formula  symmetry  case  method  remark  calculated smallest direct gap [eV]  observed
wurtzite-kesterite copper zinc silicon sulfide  -  under biaxial strain of -4.5% in the (001) plane, other dimensions fixed  evGW0@PBEsol  -  2.955  unstrained Cu2ZnSiS4 (wurtz-stannite, Pmn21): smallest direct gap 3.39 eV (single crystal, E perpendicular to c, extrapolated to 0 K, piezoreflectance)
monoclinic Ca2LaTaO6  P2_1/c  -  HSE06  -  5.636  -
CuZnAlSe3  Cm  -  HSE06  -  1.127  -
Pb2SeTe  Pmn21  -  vdW-DF-cx  -  0.502  PbSe0.5Te0.5 (alloy, Fm-3m): band gap 0.3 eV (300 K, optical gap)
triclinic Mg4TiSnO8  P-1  under biaxial strain of -1.5% in the (001) plane, other dimensions fixed  HSE06  -  4.428  -
ε-indium sulfide  -  -  r2SCAN  -  1.230  In2S3 (β, I41/amd): smallest direct gap 2.03 eV (300 K, optical)
ZnHgSe2  P21/m  on the lattice of ZnHgS2  LDA  doubtful: the gap is so narrow that the bands may be crossed or inverted  0.109  -
LuAgO2  P63/mmc  -  WC  -  2.261  -